First-principles data

C₈H₂Cl₄O₄ in C2/m, at 3 GPa by DD-r²SCANH → calculated E_gap 5.70 eV
Ti₃SnSe₃Te₅ in P3m1 by HSE06 → calculated E_gap 0.00 eV
Sm-type Li by LDA → calculated E_gap 0.00 eV [measured: band gap = 0 eV (a metal, no gap)]
Hf₂Ir₅Mn in Amm2 by r2SCAN → calculated E_gap 0.00 eV
CaTiBr₅ in C2/c by HSE06 → calculated E_gap 2.77 eV
AgIn2LaBi2 in P-3m1 by WC → calculated E_gap 0.00 eV
Ga₂Al₃PAs₄ in Imm2 by HSE06 → calculated E_gap 2.08 eV
TiNb3Pd12 in P-3m1, on the lattice of Zr3TiPd12 by HSE03 → calculated E_gap 0.00 eV
Pt₃Ag₂Cu₂ in C2/m by HSE06 → calculated E_gap 0.00 eV
Cd3SiO in Imma by HSE06 → calculated E_gap 0.00 eV
c-BN by optB88-vdW → calculated E_gap 4.76 eV [measured: band gap = 6.1 eV (zinc blende, indirect)]
C₁₆H₂₂N₂O₄S in P1, at 4 GPa by rVV10 → calculated E_gap 1.22 eV
SrPbF₆ in R3̄ by HSE06 → calculated E_gap 5.98 eV
PbH₄ in I4̄3m by B3PW91 → calculated E_gap 7.06 eV
YTiNbIr₂ in I4̄m2 by HSE06 → calculated E_gap 0.00 eV
Co₂AlInO₈ in P1̄, spins ferromagnetic by PBEsol → calculated E_gap 0.00 eV
ZnYGaSe2Te2 in C2 by HSE06 → calculated E_gap 1.81 eV
Ba₂NiF₆ in I4/mmm by HSE06 → calculated E_gap 5.45 eV
Pt₄Cu₂InGa in I4/mmm by AM05 → calculated E_gap 0.00 eV
Nb₂Br₇Cl in Cm by PBEsol+DMFT → calculated E_gap 0.56 eV
orthorhombic BaSi₂ in Pnma, +1.2% biaxial strain in the (100) plane by GW (G0W0@r²SCAN) → calculated E_gap 1.45 eV [measured: unstrained BaSi2 (orthorhombic BaSi2 type, Pnma): band gap = 1.3 eV (300 K, indirect)]
TaNi₂Mo₈ in C2/m by HSE06 → calculated E_gap 0.00 eV
CoPdNi₄ in Pm by r2SCAN → calculated E_gap 0.00 eV
In₇N₂PAs₄ in Imm2, at 1.5 GPa by HSE06 → calculated E_gap 0.00 eV